Compound & Space group & System & Theory & Remark & Result & measured \\
\hline
Bi1 Cl2 Nb1 O3 & #12 & (001) surface plane & r2SCAN+rVV10 & - & semilocal ionisation potential IP = E$_{vac}$ − E$_{V}$ 7.03 eV; E$_{vac}$ − E$_{CBM}$ (semilocal DFT) 5.81 eV & - \\
strained AlIn$_{3}$Sb$_{4}$ with ε = +1.15% & - & - & golden rule on k·p from HSE with spin-orbit coupling, exact exchange interpolated by composition & - & bimolecular recombination coefficient B 1.29 10⁻¹⁰ cm³/s & - \\
Bi2 Li1 Te3 Th4 & #166 & - & r2SCAN+rVV10 & - & mean atomic volume 31.6 Å³/atom & - \\
Th2Rh2In & P4/mbm & (201) surface & PET-MAD, on a structure that it relaxed and DFT didn't & - & E$_{ads}$(N) (MLIP relaxation and energy) -1.46 eV & - \\
FeOCl-type zirconium nitride chloride & - & - & HSE06+D3 & - & computed min. direct gap 2.94 eV; ρ 4.11 g/cm^3; decomposition energy (negative if stable) 72 meV/atom & ZrNCl (R-3m): smallest direct gap 3.4 eV (at an unstated temperature, by optical absorption) \\
indium antimonate (InSbO$_{4}$) & #13 & - & r2SCAN meta-GGA & - & ΔE$_{f}$ -1.71 eV atom⁻¹ & - \\
Bi1 F7 Zr1 & #4 & - & r2SCAN meta-GGA & - & ρ 4.86 g/cm^3; decomposition energy (negative if stable) 26 meV/atom; cohesive energy 4.95 eV atom⁻¹ & - \\
cadmium chloride (CdCl$_{2}$) & #166 & (0001) surface plane, against: Si & HSE06, with the vacuum from r2SCAN+rVV10 & - & ionization energy I from DFT-HSE06 8.83 eV; HSE06 electron affinity 3.90 eV & - \\
Ag2 Ba1 & #191 & - & r2SCAN meta-GGA & - & ρ 6.55 g/cm^3; cohesive energy 2.88 eV atom⁻¹; electronic DOS g(E$_{F}$) 0.35 per eV per atom & - \\
As2 Cs2 O8 Th1 & #141 & Ge at the As position & the study of a defect (r2SCAN, along one configuration coordinate) & - & HR factor of the defect 30.4 & - \\
Cr1 N4 Na2 Ti1 & #82 & - & r2SCAN meta-GGA & - & mean atomic volume 13.6 Å³/atom & - \\
+2%-strained Cu/Ir(111) at 0 °C & - & - & our DFT code (PBE) & - & d-band center ε$_{d}$ -2.25 eV; lowest energy of exchange with the subsurface layer 0.82 eV; metal–CO stretching wavenumber at the top site 420 cm⁻¹; fractional surface coverage (θ) of CO 0.51 ML & - \\
4H-SiC co-doped with Al (10^19.6 cm⁻³) and Ge (10^19 cm⁻³) and grown at 1500 °C with an anion share of 1 & - & - & our DFT code (r2SCAN) & - & log₁₀(p/cm⁻³) 18.86; acceptor ionization energy 0.160 eV; supersaturation Δμ -0.221 eV & - \\
O2 Rb1 Sb1 & #15 & - & r2SCAN+rVV10 & - & ρ 4.92 g/cm^3; cohesive energy 4.01 eV atom⁻¹ & - \\
Cu$_{2}$-capped Co$_{2}$ on Pt & - & - & Quantum ESPRESSO (ultrasoft) & - & φ 4.59 eV; cap work of separation 3.71 J/m² & - \\
ZrO2: monoclinic ZrO2 with 2 N and 3 H added, in charge state +1, structure 5dbeae & - & - & our DFT code (PBEsol) & - & E$_{rel}$ (start = 0) -1.79 eV & - \\
Pb2 Se6 Tl1 & #140 & - & r2SCAN+rVV10 & - & magnetic moment per atom 0.00 μ_B/atom & - \\
Al2O3: the α-Al2O3(0001) surface with 2 Cl and 2 H added, structure 9a2cb5 & - & - & our DFT code (PBEsol) & - & E$_{rel}$ (start = 0) -1.42 eV & - \\
Ge1 La1 Pd1 & #62 & - & r2SCAN meta-GGA & - & ρ 8.01 g/cm^3; decomposition energy (negative if stable) -39 meV/atom; cohesive energy 4.99 eV atom⁻¹; electronic DOS g(E$_{F}$) 0.29 per eV per atom & - \\
sodium ferrate(V) (Na$_{3}$FeO$_{4}$) & #42 & - & r2SCAN+U & - & largest atom-resolved magnetic moment 2.40 μ_B; net magnetization 0.00 T; energetic preference for ferromagnetism over the lowest-lying alternative ordering -17 meV per magnetic atom & - \\
BH2 & I41 & (100) surface & r2SCAN+rVV10 & - & γ$_{surf}$ 0.53 J/m² & - \\
Si: silicon with 1 Li and 1 H added, and 1 Si removed, in charge state −2, structure 1caf13 & - & - & our DFT code (PBEsol) & - & E$_{rel}$ (start = 0) 0.05 eV & - \\
S3 Sb1 Tl3 & #160 & - & r2SCAN+rVV10 & - & ΔE$_{f}$ -0.37 eV atom⁻¹ & - \\
Au1 I1 Sr1 & #166 & - & rev-vdW-DF2 & - & ΔE$_{f}$ -1.20 eV atom⁻¹ & - \\
0.6 µm of GaAs, doped to 1e15 cm⁻³ & - & - & PBE bands matched to HSE06, with golden-rule ionisation and PBE phonon scattering in an energy-diffusion equation & - & electric field at α$_{p}$ = 10⁴ cm⁻¹ 0.296 MV/cm & - \\
Al1 F6 Sc1 & #148 & - & r2SCAN+rVV10 & - & magnetic moment per atom 0.00 μ_B/atom & - \\
950 °C-grown CuGaS$_{2}$ + 40% CuAlS$_{2}$ alloy (anion share 1, Cu share 1, Zn dopant at 10^16 atoms/cm³) & - & - & VASP (PBEsol) & - & supersaturation Δμ -1.31 eV & - \\
K2 O3 Th1 & #12 & - & HSE06 hybrid DFT & - & computed band gap 5.28 eV & - \\
Sr5La7Cu12O36 & C2 & - & r2SCAN meta-GGA & - & ρ 6.75 g/cm^3; decomposition energy (negative if stable) 38 meV/atom; cohesive energy 5.07 eV atom⁻¹; electronic DOS g(E$_{F}$) 0.23 per eV per atom & - \\
potassium germanium bromide (KGeBr$_{3}$) & #161 & - & r2SCAN+rVV10 & - & ΔE$_{f}$ -1.14 eV atom⁻¹ & - \\
CuScS2 & P3m1 & (10-11) surface & r2SCAN+rVV10 & may be polar & γ$_{surf}$ 0.75 J/m² & - \\
SnSe doped to 10^19.1 cm⁻³ with sodium and grown at 700 °C with the anion chemical potential a fraction 1 of the way from the anion-poor to the anion-rich limit & - & - & our DFT code (r2SCAN) & in holes, at the solubility limit & log10 of the doping limit in cm⁻³ 20.68 & - \\